Compound & Symmetry & Case & Theory & Result & experimental value \\
\hline
C15 Rh₂Sr & - & - & DFT (PBEsol) & unit-cell edge length a 7.627 Å; crystallographic density D_x 8.785 g/cc; average nearest-neighbour interatomic distance 2.852 Å & a = 7.695 Å (MgCu2 type, sintered under argon), density 8.605 g/cm³ (Cu2Mg type (C15)) \\
ordered Sc₀.₃₇₅In₀.₂₅Al₀.₃₇₅N & No. 12 & C2/m-ordered, unlike-pair fraction 33% & DFT (PBEsol) & unit-cell edge length a 9.772 Å; lattice parameter b 4.433 Å; length of lattice vector c 8.712 Å; crystallographic density D_x 5.473 g/cc; average nearest-neighbour interatomic distance 2.106 Å; conventional-cell β 116.3 degrees & - \\
alpha-GeTe & No. 160 & +0.75% biaxial strain parallel to (0001) & DFT (PBEsol) & unit-cell edge length a 4.194 Å; length of lattice vector c 10.40 Å; crystallographic density D_x 6.293 g/cc; average nearest-neighbour interatomic distance 2.841 Å; shortest Ge nearest-neighbour distance 2.841 Å; first-shell Ge bond distance (max.) 3.130 Å & unstrained GeTe (rhombohedral distorted rocksalt, R3m): a = 4.165, c = 10.67 Å (309 K, hexagonal setting, neutron powder diffraction); unstrained GeTe (rhombohedral, low-temperature, R3m): density 6.2 g/cm³ (experimental density) \\
InGaSb2 & P3m1 & +2% biaxial strain in the (0001) plane & DFT (PBEsol) & unit-cell edge length a 4.533 Å; length of lattice vector c 7.256 Å; crystallographic density D_x 5.506 g/cc; average nearest-neighbour interatomic distance 2.714 Å; shortest In nearest-neighbour distance 2.796 Å; first-shell In bond distance (max.) 2.821 Å & - \\
HfMn9O20 & C2/m & - & PBE+U & unit-cell edge length a 13.49 Å; lattice parameter b 6.403 Å; length of lattice vector c 7.012 Å; conventional-cell β 93.00 degrees & - \\
Ti2CrSi6 & C222 & - & DFT (PBE) & unit-cell edge length a 4.624 Å; lattice parameter b 8.097 Å; length of lattice vector c 6.445 Å; crystallographic density D_x 4.352 g/cc; average nearest-neighbour interatomic distance 2.505 Å & - \\
zinc-blende Sn₀.₅Ge₀.₅ & - & - & DFT (PBEsol) & unit-cell edge length a 6.113 Å; crystallographic density D_x 5.563 g/cc; average nearest-neighbour interatomic distance 2.647 Å & - \\
Au4AgIn2Sn & Pmm2 & -2.25% uniaxial strain along [100] & DFT (r2SCAN) & unit-cell edge length a 3.525 Å; lattice parameter b 4.369 Å; length of lattice vector c 10.69 Å; crystallographic density D_x 12.55 g/cc; average nearest-neighbour interatomic distance 2.813 Å; shortest Ag nearest-neighbour distance 2.845 Å & - \\
RhSn & No. 198 & - & DFT (r2SCAN) & unit-cell edge length a 5.160 Å; crystallographic density D_x 10.71 g/cc; average nearest-neighbour interatomic distance 2.699 Å; shortest Rh nearest-neighbour distance 2.699 Å; first-shell Rh bond distance (max.) 3.173 Å & a = 5.122 Å \\
O₉Pb₃SnTi₂ & No. 6 & - & DFT (r2SCAN) & unit-cell edge length a 5.738 Å; lattice parameter b 3.973 Å; length of lattice vector c 8.946 Å; crystallographic density D_x 8.302 g/cc; average nearest-neighbour interatomic distance 2.034 Å; conventional-cell β 106.0 degrees & - \\
InAlO3 & R-3 & - & DFT (r2SCAN) & unit-cell edge length a 5.098 Å; length of lattice vector c 14.03 Å; crystallographic density D_x 5.988 g/cc; average nearest-neighbour interatomic distance 1.935 Å & - \\
V3Co3C & Fd-3m & - & DFT (PBE) & unit-cell edge length a 10.69 Å & - \\